First-principles data

Calculations on Ga3AlAs2Sb2 (space group Pmm2) (+0.8% biaxial strain in the (100) plane) with DFT (LDA) yield a V/N of 25.3 Å^3/atom. With SevenNet-l3i5 (machine-learned potential), we obtain for antiperovskite Lu3AlC (space group No. 221) a V/N of 21.4 Å^3/atom. With DFT-PBEsol, we obtain for Ti6InSn (space group P-6m2) a V/N of 17.4 Å^3/atom. With MACE-MPA-0 (machine-learned potential), we obtain for Rb2VMnF6 (space group No. 225) a V/N of 15.9 Å^3/atom. With DFT-HSE06, we obtain for NiCuAl (space group Cmcm) (-1.2% biaxial strain in the (010) plane) a V/N of 11.7 Å^3/atom. Calculations on MgY2Ag (space group No. 225) with AM05 yield a V/N of 24.7 Å^3/atom. With DFT-r2SCAN, we obtain for BaTi2As2O (space group No. 123) a V/N of 20.0 Å^3/atom. With DFT-HSE06, we obtain for cubic BaF2 a V/N of 19.9 Å^3/atom. Measurements on it find a volume of 19.86 Å³/atom (diffraction). With DFT-PBEsol, we obtain for Hf2InC (space group No. 160) a V/N of 17.2 Å^3/atom. Calculations on GaAl3PAs3 (space group No. 8) with GFN1-xTB (tight binding) yield a V/N of 22.0 Å^3/atom. Calculations on MgScInS4 (space group No. 74) with PET-OMAD-S (machine-learned potential) yield a V/N of 21.4 Å^3/atom. With HISS, we obtain for AgSbF6 (space group R-3) a V/N of 19.8 Å^3/atom. Measurements on AgSbF6 (Ia-3) find a volume of 14.93 Å³/atom (diffraction).